{"formula": "orthorhombic Br1 Hg1 I1", "sg": "No. 36", "xc": "DFT (r2SCAN)", "r²SCAN bandgap excluding SOC [eV]": 2.38, "measured": "Br1 Hg1 I1 (alloy, Cmc21): band gap = 2.7 eV (approximate absorption edge from UV-vis diffuse reflectance)"}
{"formula": "rhombohedral C2 Li1 O6 Tl1", "sg": "No. 148", "xc": "DFT (r2SCAN)", "r²SCAN bandgap excluding SOC [eV]": 2.33}
{"formula": "rhombohedral O12 Ti1 Tl2 W3", "sg": "No. 166", "xc": "DFT (r2SCAN)", "r²SCAN bandgap excluding SOC [eV]": 2.96}
{"formula": "monoclinic I3 Ir1", "sg": "No. 12", "xc": "DFT (r2SCAN)", "r²SCAN bandgap excluding SOC [eV]": 1.44, "measured": "band gap = 1.49 eV (powder, 295 K, diffuse reflectance)"}
{"formula": "monoclinic H1 O24 P7 Ta2 Tl2", "sg": "No. 11", "xc": "DFT (r2SCAN)", "r²SCAN bandgap excluding SOC [eV]": 3.51}
{"formula": "orthorhombic C1 F3 Na2 O3 Y1", "sg": "No. 61", "xc": "DFT (r2SCAN)", "r²SCAN bandgap excluding SOC [eV]": 6.15}
{"formula": "CuAs2", "sg": "P21/c", "xc": "DFT (r2SCAN)", "r²SCAN bandgap excluding SOC [eV]": 0.63}
{"formula": "orthorhombic Al1 Ga1 P2 S8", "sg": "No. 16", "xc": "DFT (r2SCAN)", "r²SCAN bandgap excluding SOC [eV]": 2.92}
{"formula": "LaTiO2N", "sg": "I212121", "xc": "DFT (r2SCAN)", "r²SCAN bandgap excluding SOC [eV]": 1.60}
{"formula": "AgPt2S3", "sg": "P-3m1", "xc": "DFT (r2SCAN)", "r²SCAN bandgap excluding SOC [eV]": 0.46}
{"formula": "orthorhombic Al4 Ca1 O8 Sr1", "sg": "No. 44", "xc": "DFT (r2SCAN)", "r²SCAN bandgap excluding SOC [eV]": 5.04}
{"formula": "orthorhombic Cs₂V₂O₆·H₂O", "sg": "No. 57", "xc": "DFT (r2SCAN)", "r²SCAN bandgap excluding SOC [eV]": 3.46}
{"formula": "orthorhombic As4 Cd2 Si1", "sg": "No. 62", "xc": "DFT (r2SCAN)", "r²SCAN bandgap excluding SOC [eV]": 0.51}
{"formula": "monoclinic C₈H₁₄N₂O₉", "sg": "No. 4", "xc": "DFT (r2SCAN)", "r²SCAN bandgap excluding SOC [eV]": 4.84}
{"formula": "orthorhombic Co1 S3 Sb1", "sg": "No. 62", "xc": "DFT (r2SCAN)", "r²SCAN bandgap excluding SOC [eV]": 0.47}
{"formula": "rhombohedral Ga2 I6 Sn1", "sg": "No. 146", "xc": "DFT (r2SCAN)", "r²SCAN bandgap excluding SOC [eV]": 2.20}